{"formula": "ZnGeN2", "sg": "R-3m", "case": "-1.2% biaxial strain in the (0001) plane", "xc": "PBEsol+D3", "volume [Å³ per atom]": 9.2, "lab value": "unstrained ZnGeN2 (Pna21): volume 11.40 Å³/atom (diffraction)"}
{"formula": "hexagonal Ag₂O", "xc": "PBEsol", "volume [Å³ per atom]": 13.7, "lab value": "Ag2O (Pn-3m): volume 17.50 Å³/atom (diffraction)"}
{"formula": "CaAlSiH", "sg": "P3m1", "xc": "r2SCAN", "volume [Å³ per atom]": 17.5}
{"formula": "TiMoN", "sg": "P3m1", "xc": "PBE", "volume [Å³ per atom]": 12.3}
{"formula": "GaBP₂", "sg": "P4̄m2", "xc": "PBEsol", "volume [Å³ per atom]": 15.5}
{"formula": "defect chalcopyrite HgGa₂Te₄", "sg": "I4̄", "xc": "PBEsol", "volume [Å³ per atom]": 31.3}
{"formula": "NaCl-type BaO", "xc": "PBEsol", "volume [Å³ per atom]": 20.7}
{"formula": "CsBr2F", "sg": "P4/mmm", "case": "+2% biaxial strain in the (001) plane", "xc": "PBEsol", "volume [Å³ per atom]": 33.6}
{"formula": "Hf₂NbCN₂", "sg": "P3m1", "xc": "PBE", "volume [Å³ per atom]": 11.5}
{"formula": "ScAg₂", "sg": "I4/mmm", "xc": "MACE-MPA-0 (machine-learned potential)", "volume [Å³ per atom]": 19.2}
{"formula": "GaAl2AsSb2", "sg": "Cm", "xc": "PBEsol", "volume [Å³ per atom]": 26.9}
{"formula": "TaWMoRh", "sg": "F4̄3m", "xc": "MACE-MPA-0 (machine-learned potential)", "volume [Å³ per atom]": 15.9}